TiPtGe (P-6m2)
functional: HSE06 hybrid DFT
atomic volume: 15.2 Å³/atom

Cd4SSe2Te (R3m)
functional: HSE06 hybrid DFT
calculated bandgap energy: 0.82 eV

Al2In2N2PAs (Pmm2), -1% biaxial strain in the (100) plane
functional: TM
atomic volume: 17.4 Å³/atom

PbH4O2BrCl (Cm)
functional: GGA-PBEsol
mass per unit volume: 3.460 g/cc
mean NN distance: 1.434 Å
cell parameter a: 9.349 Å
b lattice parameter: 9.213 Å
cell parameter along the c axis: 4.280 Å
∠(a, c) of the conventional cell: 111.0 deg

CuLi (Pm-3m), on the lattice of PdLi
functional: GW (G0W0 from PBEsol)
calculated bandgap energy: 0.00 eV

LaNdIn2O2 (Imma)
functional: r2SCAN meta-GGA
enthalpy of formation: -2.26 eV atom⁻¹

cubic Mg2Si, +2% biaxial strain in the (110) plane
functional: GGA-PBEsol
calculated bandgap energy: 0.00 eV
experimental value: unstrained Mg2Si (cubic, Fm-3m): band gap = 0.77 eV

fluorite-type SrCl2 (Fm-3m)
functional: PET-OMat-S (machine-learned potential)
enthalpy of formation: -2.68 eV atom⁻¹
experimental value: formation enthalpy = -828.9 kJ/mol (cubic, 298 K)

CaMnCr4Se8 (F-43m)
functional: HLE16
magnetic moment: 1.21 μB/atom

CaSc2Ni3 (P4/mmm)
functional: SevenNet-l3i5 (machine-learned potential)
lowest q = 0 optical phonon frequency ν_opt (minus sign if imaginary): 69.97 cm^-1

Mg2ZrGeN4 (Pmn21)
functional: r2SCAN meta-GGA
remark: doubtful
harmonic mean of the directional hole effective masses: 3.057 m₀

HfBr4 (P2/c)
functional: rVV10
maximum zone-centre phonon frequency ω_max of the modelled cell: 241.0 cm^-1

primitive-mixed CuAu Cu2ZnSnS4
functional: r2SCAN meta-GGA
remark: without LO-TO splitting
highest phonon wavenumber at q = 0 (without LO–TO splitting): 329 cm^-1
experimental value: Cu2ZnSnS4 (I-4): highest zone-centre phonon = 352 cm⁻¹ (single crystal, polarised Raman scattering)

In2GaAlN4 (P-42m), -1% biaxial strain in the (001) plane
functional: GFN1-xTB (tight binding)
E_strained − E_unstrained: 0.980 meV per atom
average in-plane stress (σxx + σyy)/2 (tensile > 0): -1.104 GPa

Cu2InAlSe4 (I-4)
functional: SevenNet-l3i5+D3(BJ) (machine-learned potential)
lowest q = 0 optical phonon frequency ν_opt (minus sign if imaginary): 49.97 cm^-1

Sn2HfTe6 (C2/m)
functional: LDA (VWN)
DOS near EF (about ±0.2 eV): 0.693 states/eV per atom

MgSe (P42/mnm), +1.12% shear strain between [001] and [110]
functional: GGA-PBEsol
lowest q = 0 optical phonon frequency ν_opt (minus sign if imaginary): 22.41 cm^-1
mean phonon thermal conductivity κph at a temperature of 300 K: 6.086 W/m·K
lattice thermal conductivity κ⊥ (normal to c) at 300 K: 5.509 W/m·K
lattice thermal conductivity in the c direction at 300 K: 7.241 W/m·K
mean phonon thermal conductivity κph at 300 K, excluding phonon-isotope scattering: 6.272 W/m·K

ScAgAu (I4mm)
functional: PET-OMat-S (machine-learned potential)
lowest q = 0 optical phonon frequency ν_opt (minus sign if imaginary): 103.4 cm^-1

LiZnP (P63mc)
functional: PET-OMAD-S (machine-learned potential)
bulk modulus: 69 GPa

MnGe4 (Im-3m)
functional: GGA-PBEsol
Debye temperature from elastic constants: 303.3 K

K2MnCl4Br2 (I4/mmm), +1.2% biaxial strain in the (001) plane
functional: GGA-PBEsol
remark: without LO-TO splitting
highest phonon wavenumber at q = 0 (without LO–TO splitting): 345 cm^-1

Pd9CdIn2 (P-3m1)
functional: HISS
calculated bandgap energy: 0.00 eV

Pd3Cu2Ge (Cmmm), -2% uniaxial strain along [010]
functional: r2SCAN meta-GGA
remark: without LO-TO splitting
highest phonon wavenumber at q = 0 (without LO–TO splitting): 219 cm^-1

Si3Ge2Sn (I-4m2)
functional: DFT-LDA
remark: doubtful: the gap is so narrow that the bands may be crossed or inverted
calculated direct band gap: 0.135 eV

Ca2MgSe3 (Immm)
functional: GGA-PBEsol
refractive index at a wavelength of 193 nm: 2.163
193 nm extinction coefficient: 2.272
directionally averaged long-wavelength refractive index: 2.480

NaNCO (R3m)
functional: DFT-LDA
enthalpy of formation: -1.06 eV atom⁻¹
experimental value: formation enthalpy = -405 kJ/mol (298.15 K, critically evaluated thermochemical data)

Sc2IrNi3 (R-3m)
functional: optB88-vdW
remark: doubtful: it includes the strain energy of another functional's geometry
enthalpy of formation: -0.69 eV atom⁻¹

Nb2GaC (R-3m)
functional: MS-PBEl
enthalpy of formation: -0.50 eV atom⁻¹

HfZrGe2O8 (I-4m2)
functional: r2SCAN+D3(BJ)
⟨ε∞⟩: 4.075
directionally averaged long-wavelength refractive index: 2.019
birefringence n∥ − n⊥ relative to the optic axis: 0.096

AlGa3Si2O10 (Pnn2)
functional: HSE06 hybrid DFT
remark: doubtful: it includes the strain energy of another functional's geometry
E_mix (ref. Al2SiO5 and Ga2SiO5, both Pnnm): 3.823 meV per atom

PtSnSeS2 (C2/m)
functional: rVV10
remark: without LO-TO splitting
highest phonon wavenumber at q = 0 (without LO–TO splitting): 346 cm^-1

YAgSe2 (P-421m)
functional: GW (G0W0 from r2SCAN)
calculated bandgap energy: 1.89 eV